Computed values

- tetragonal SrCdInGa2 [I-4m2]: DFT (r2SCAN) energy of formation -0.4 eV per atom
- monoclinic Sc2NiSi [P21/m]: DFT (r2SCAN) unscreened plasma energy of free electrons 1.92 eV, least unscreened plasma energy over polarisations 0.88 eV, lowest plasmon 15.12 eV, plasmonic quality −ε1/ε2 at 633 nm 0.09, sunlight absorbed by an opaque piece 44 %, daylight through a 10 nm film 27 %
- TlAg2HgF8 [F222]: DFT (r2SCAN) Curie Weiss temperature 5.3 K
- hexagonal PdZn2Al [P63/mmc]: DFT (r2SCAN) states at the Fermi level 0.21 per eV per atom
- orthorhombic Ba2LaMnTe5 [Cmc21]: r2SCAN+rVV10 energy above hull 73 meV/atom, cohesive energy 4.29 eV/atom, density 5.61 g/cm³, formation energy with spin-orbit coupling -1.548 eV/atom
- tetragonal Sc5AuGa4 [P4/mmm]: DFT (r2SCAN) mean Bader basin volume (Sc) 12.0 Å³, mean Bader basin volume (Au) 27.9 Å³, mean Bader basin volume (Ga) 25.1 Å³
- FrAmW2O8 [P-1]: r2SCAN+U computed band gap 0.6 eV
- monoclinic Pd8As2P [C2/m]: DFT (r2SCAN) volume 15 Å³ per atom
- monoclinic VPd2Pt8 [C2/m]: DFT (r2SCAN) hydrostatic bulk modulus 241 GPa
- akatoreite (Mn9Al2Si8O24(OH)8): r2SCAN+U volume 10 Å³ per atom [experimental value: volume 10.39 Å³/atom (diffraction)]
- Ba2Sb [Pnma]: r2SCAN+rVV10 nearest neighbours (Ba–Sb) 3.56 Å
- monoclinic Y3Ir2Si4 [C2/m]: DFT (r2SCAN) elastic constant (C46) 0.7 GPa
- triclinic C13H13BrN2O4 [P-1]: hybrid DFT (HSE06) computed band gap 3.0 eV
- tetragonal GdPuO4 [I41/amd]: DFT (r2SCAN) sizes of spin moments (with spin-orbit coupling, Gd) 6.84 μB, sizes of spin moments (with spin-orbit coupling, Pu) 2.79 μB, net spin moment (with spin-orbit coupling) 9.84 μB per formula unit
- MgRhPtSn [I-4m2]: DFT (r2SCAN) electrons per atom (filled shells, Rh 4d) 8.7, band centre from the Fermi level (filled shells, Rh 4d) -2.61 eV, electrons per atom (filled shells, Pt 5d) 9.2, band centre from the Fermi level (filled shells, Pt 5d) -4.01 eV, electrons per atom (filled shells, Sn 5s) 1.4, band centre from the Fermi level (filled shells, Sn 5s) -8.85 eV
- orthorhombic Pd8GaAl2 [Immm]: DFT (r2SCAN) absorption of a small sphere in water (400 to 700 nm) 18 μm²/μm³, absorption of a small sphere in water (700 to 1350 nm) 4.8 μm²/μm³
- triclinic Bi25O38 [P1]: DFT (r2SCAN) elastic constant (C45) -5.8 GPa, elastic constant (C46) -1.5 GPa, elastic constant (C56) 0.1 GPa
- orthorhombic AgAu6Zn5 [Cmmm]: DFT (r2SCAN) permittivity at 633 nm (ε1) -15, permittivity at 633 nm (ε2) 6.5
- monoclinic NaFeW2O8 [P2/c]: r2SCAN+U volume 12 Å³ per atom
- monoclinic MnAuTe4 [C2/m]: r2SCAN+rVV10 volume 27 Å³ per atom
- monoclinic Sr2GaSnAs [P21/m]: r2SCAN+rVV10 interband ε2 (3 eV) 9.3, interband ε2 (5 eV) 7.0
- trigonal SrCd(SO4)2 [P-3]: DFT (r2SCAN) electrons per atom (filled shells, Cd 4d) 10, band centre from the valence band top (filled shells, Cd 4d) -5.79 eV, electrons per atom (filled shells, S 3p) 1.2, band centre from the valence band top (filled shells, S 3p) -5.89 eV, electrons per atom (filled shells, O 2p) 5.0, band centre from the valence band top (filled shells, O 2p) -2.69 eV
- monoclinic Mg2TiTa2N6 [C2/m]: DFT (r2SCAN) distance to the next valence band 0.00 eV
- orthorhombic Ba3Pd2P2 [Immm]: r2SCAN+rVV10 bulk modulus 48 GPa